DFT results

SrCa3S4 (R-3m) | hybrid DFT (HSE06) | calculated direct gap Eg,dir 4.176 eV
orthorhombic Al3 As2 P1 (Imm2), -3% biaxial strain parallel to (001) | B3LYP | calculated direct gap Eg,dir 2.893 eV
trigonal As2 Mg2 Zn1 (P3m1) | hybrid DFT (HSE06) | calculated direct gap Eg,dir 1.455 eV
wolframite-type scandium tantalate (P2/c), +0.75% biaxial strain parallel to (010) | hybrid DFT (HSE06) | calculated direct gap Eg,dir 5.748 eV | strain energy per atom 1.389 meV per atom | average of the two in-plane principal stresses (tension taken as positive) 2.551 GPa
monoclinic Ge1 Mg4 O3 S2 (Cm) | hybrid DFT (HSE06) | calculated direct gap Eg,dir 3.027 eV
rhombohedral In3 Sc1 Se6 (R3) | DFT (r2SCAN) | calculated direct gap Eg,dir 1.084 eV
monoclinic Al1 In1 N4 Sc2 (P2/m) | DFT (PBEsol) | calculated direct gap Eg,dir 1.433 eV
hexagonal yttrium oxide (P-3m1), shear strain of +3.6% between the [0001] and [11-20] directions | TASK | calculated direct gap Eg,dir 6.293 eV; vs experiment: unstrained Y2O3 (Ia-3): band gap 5.6 eV (approximate)
rhombohedral Al4 As1 P2 Sb1 (R3m) | DFT (PBEsol) | calculated direct gap Eg,dir 0.654 eV
orthorhombic sodium bismuth titanate (NaBiTi₂O₆) (Imm2) | sX-LDA | calculated direct gap Eg,dir 3.939 eV; vs experiment: Bi0.5Na0.5TiO3 (rhombohedral perovskite, R3c): band gap 3.3 eV
trigonal Hf1 S3 Se5 Sn3 (P3m1) | HSE03 | calculated direct gap Eg,dir 1.475 eV
trigonal S2 Se1 Sr3 (P-3m1), in the unit cell of Ba₃S₂Se | hybrid DFT (HSE06) | calculated direct gap Eg,dir 3.397 eV
tetragonal Be1 Os1 Si1 (I4mm) | MN12-SX | calculated direct gap Eg,dir 2.421 eV
monoclinic Al2 Ga1 In1 N4 (C2/m), at p = 7.5 GPa | evGW@r²SCAN | calculated direct gap Eg,dir 4.001 eV
orthorhombic As1 Ga1 In4 Sb4 (Imm2), at p = 6 GPa | PBE0 | calculated direct gap Eg,dir 1.269 eV
rhombohedral Al5 As2 P3 (R3m) | DFT-LDA | calculated direct gap Eg,dir 2.189 eV
HgBi2F8 (C2/m) | GW (G₀W₀@HSE06) | calculated direct gap Eg,dir 6.446 eV
monoclinic Au1 Ca1 O2 (C2/m), in the unit cell of SrAuO₂ | PBEsol+D3 | calculated direct gap Eg,dir 1.478 eV
orthorhombic aluminum arsenate (AlAsO₄) (Cmcm), in the unit cell of AlPO₄ | GW (G₀W₀@HSE06) | calculated direct gap Eg,dir 6.975 eV
CuAu-ordered GaAlN₂, shear strain of +2.25% between the [100] and [001] directions | DD-r²SCANH | calculated direct gap Eg,dir 4.739 eV
MgBeGe2P4 (I-4), -1% biaxial strain in the (110) plane | SCAN0 | calculated direct gap Eg,dir 2.652 eV
rhombohedral Mg3 Se1 Te4 Zn2 (R3m) | hybrid DFT (HSE06) | calculated direct gap Eg,dir 1.662 eV | hole effective mass (harmonic mean over directions) 0.394 m_0
hexagonal Cs1 Sb1 Zn1 (P-6m2) | DFT (PBEsol) | calculated direct gap Eg,dir 0.541 eV
orthorhombic Al2 B1 N3 (Cmc2₁) | hybrid DFT (HSE06) | calculated direct gap Eg,dir 6.169 eV